Calculated properties

formula  space group  system  experimental value  theory  remark  result
Bi2FeMgO6  R3  Sc substitutional on Mg (Sc_Mg), substitution level 1/4  -  r2SCAN meta-GGA  -  mean density of states in a window of roughly ±0.4 eV centred on EF 0.070 states/eV per atom; spin polarization around the Fermi energy 0.00 %; total magnetic moment per cell 17 μ_B; maximum spin magnetic moment on a single atom 3.977 μ_B
monoclinic yttrium oxide  C2/m  -  Y2O3 (Ia-3): volume 14.90 Å³/atom (295 K, diffraction)  DFT (PBEsol)  -  atomic volume 13 Å³ per atom
ordered TaW0.2Mo0.8  P4/mmm  (110) facet, film 9.0 angstroms in thickness  -  DFT-LDA  doubtful: it includes the strain energy of another functional's geometry  E_surf 3.3 J m⁻²
BaScCuSe3  P21/m  Sb substituting for Se (next to 1 Cu and 2 Sc), 1 in 12  -  MACE-MPA-0 (machine-learned potential)  -  substitution energy E_sub 2.3 eV
Ca7Ba2  P-31m  -  -  optB88-vdW  -  atomic volume 42 Å³ per atom
AuK2Cs3As2  R-3m  (11-20) facet, film 14.9 angstroms in thickness  -  HSE06 hybrid DFT  -  computed direct band gap 0.735 eV
TiZnGa  P-6m2  (11-20) surface, 16.7 Å film  -  HSE06 hybrid DFT  doubtful: it includes the strain energy of another functional's geometry  E_surf 1.5 J m⁻²
InPd4Sr  F-43m  Co substitutional on Pd (Co_Pd), substitution level 1/16  -  DFT-LDA  doubtful: it includes the strain energy of another functional's geometry  substitution energy E_sub 1.4 eV
NiRhMg4  I422  -  -  r2SCAN meta-GGA  doubtful  mean density of states in a window of roughly ±0.2 eV centred on EF 0.463 states/eV per atom
Li3SmBi2  P-3m1  (10-10) surface, 8.1 Å film  -  DFT (PBEsol)  -  average nearest-neighbor distance 2.849 Å; separation of the film's two opposite outermost atomic planes 7.148 Å; minimum interatomic distance 2.726 Å
Zn2Co5Fe  I4/mmm  (100) facet, film 7.9 angstroms in thickness  -  HSE06 hybrid DFT  -  mean density of states in a window of roughly ±0.2 eV centred on EF 0.202 states/eV per atom; spin polarization around the Fermi energy 3.45 %; maximum spin magnetic moment on a single atom 3.294 μ_B
ScCsS2  R-3m  neutral S vacancy (V_S), 28-atom supercell, elemental reference states  -  AM05  doubtful: it includes the strain energy of another functional's geometry  defect formation enthalpy ΔHf 4.0 eV